VAg3Se4 [P-43m] by PET-OMat-S (machine-learned potential) => frequency of the lowest Γ-point optical mode (negative values denote imaginary frequencies) 35.23 cm-1, orientation-averaged phonon thermal conductivity at room temperature 1.270 W/mK, κ_l,avg (300 K, no isotope scattering) 1.273 W/mK
PtTi2 [I4/mmm] by PET-OMAD-S (machine-learned potential) (remark: without LO-TO splitting) => highest-frequency Γ mode without LO–TO splitting 327 cm-1
GaLuO3 [Imma] by MACE-MPA-0 (machine-learned potential) (remark: without LO-TO splitting) => highest-frequency Γ mode without LO–TO splitting 670 cm-1
BaSrHgSb2 [Cmc21] by DFT (PBEsol) => bulk modulus B_0 34 GPa
Nb3Sb [Pm-3n] by OFR2 => V/N 18 Å³/atom [experiment: volume 18.19 Å³/atom (diffraction)]
AlCa2C4 [I4/mmm] by SevenNet-0 (machine-learned potential) => frequency of the lowest Γ-point optical mode (negative values denote imaginary frequencies) -102.0 cm-1
GaCu2ScO4 [P-3m1] by PET-OMat-S (machine-learned potential) => elastic modulus C44 18.31 GPa, Poisson's ratio (Voigt–Reuss–Hill average) 0.360, polycrystalline longitudinal elastic wave velocity v_l 6.161 km/s, shear sound speed (polycrystalline) 2.881 km/s, Debye temperature Θ_D from the average sound velocity 418.8 K
MgSiN2 [Cm] by DFT (PBEsol) (remark: without LO-TO splitting) => highest-frequency Γ mode without LO–TO splitting 967 cm-1 [experiment: MgSiN2 (wurtzite-derived orthorhombic, Pna21): highest zone-centre phonon 1026 cm⁻¹ (powder, Raman)]
wurtzite BeO [P63mc], +2% biaxial strain in the (10-10) plane by Tersoff (force field) => strain energy per atom 9.204 meV/atom, average in-plane normal stress (+ tensile, − compressive) 9.642 GPa
Al2InSb3 [Pmn2_1] by DFT (r2SCAN) => formation energy from the elements -0.2 eV per atom
Al2CaTe2Se2 [Pnc2] by DFT (PBEsol) => formation energy from the elements -1.0 eV per atom
CsKScBiS4 [P2/m] by DFT (r2SCAN) => reciprocal of the direction-averaged inverse hole effective mass 0.829 m0
La3Sb2Te [P-3m1] by DFT (PBEsol) => frequency of the lowest Γ-point optical mode (negative values denote imaginary frequencies) 71.60 cm-1, basal-plane ρ_e-ph at room temperature 24.01 μΩ cm, phonon-limited resistivity along the c axis at room temperature 24.40 μΩ cm, λ_e-ph 0.200, electron MFP at room temperature 11.33 nm
In5NP2As2 [R3m], biaxial ε_∥ = -2.4%, (0001) plane by MACE-MPA-0 (machine-learned potential) => strain energy per atom 11.80 meV/atom, average in-plane normal stress (+ tensile, − compressive) -3.172 GPa
AuKCsP [Ama2] by hybrid DFT (HSE06) => calculated lowest direct bandgap 1.688 eV, reciprocal of the direction-averaged inverse hole effective mass 2.501 m0
OsTeSe [Pmn2_1], at the lattice parameters of FeTeSe by DFT (r2SCAN) (remark: doubtful: two programs disagree under PBEsol) => calculated bandgap energy 0.8 eV